DFT results

Compound	Space group	Case	Theory	Remark	Result	experiment
Ge2SiN4	Cc	+3.38% shear strain between [010] and [001]	optB88-vdW	doubtful	harmonic mean of the directional hole effective masses 1.410 m0	-
Al₂InGaO₆	P6̄m2	-	DFT-PBE	doubtful	harmonic mean of the directional hole effective masses 1.876 m0	-
wurtzite GaN	-	-	Tersoff (force field)	-	volume 11.4 Å^3/atom	volume 11.52 Å³/atom (diffraction)
ZrTiVN₃	P3m1	-	DFT-PBE	-	formation energy per atom -1.43 eV per atom	-
anatase TiO2	I41/amd	-	DFT (LDA)	without LO-TO splitting	maximum zone-center phonon frequency (no LO-TO splitting) 637 cm-1	highest zone-centre phonon 639 cm⁻¹ (anatase, powder, Raman)
SnSSe	-	ultrathin sheet, in the WSSe lattice	DFT-PBEsol	-	density of electronic states g(E) within roughly 0.2 eV on either side of the Fermi level 0.599 states/eV per atom	-
GeSi₄C₇	P6̄	-	PBE+D3(BJ)	-	Voigt–Reuss–Hill shear modulus 60.04 GPa; Young's modulus E in the Hill approximation 151.1 GPa; elastic modulus C11 563.2 GPa; elastic modulus C12 196.9 GPa; elastic modulus C13 3.07 GPa	-
zinc-blende SiC	-	-3% (001) biaxial strain	PBE+D3	-	volume 10.0 Å^3/atom	unstrained SiC (F-43m): volume 10.35 Å³/atom (diffraction)
Cr₂Te₃	R3̄	+3.6% [0001] uniaxial strain	DFT-PBEsol	-	magnetic moment 0.02 μB per atom	unstrained CrTe1.5 (alloy, P-31c): saturation moment per atom 0.72 μB (5 K, magnetisation isotherm)
SrPbSbI	R3m	-	GLLB-SC	-	calculated E_gap 2.10 eV	-
Co4InBi	P-6m2	at 12 GPa	DFT-PBEsol	-	magnetic moment 0.43 μB per atom	-
In₆GaSbAs₆	R3m	-	DFT-PBEsol	-	volume 28.3 Å^3/atom	-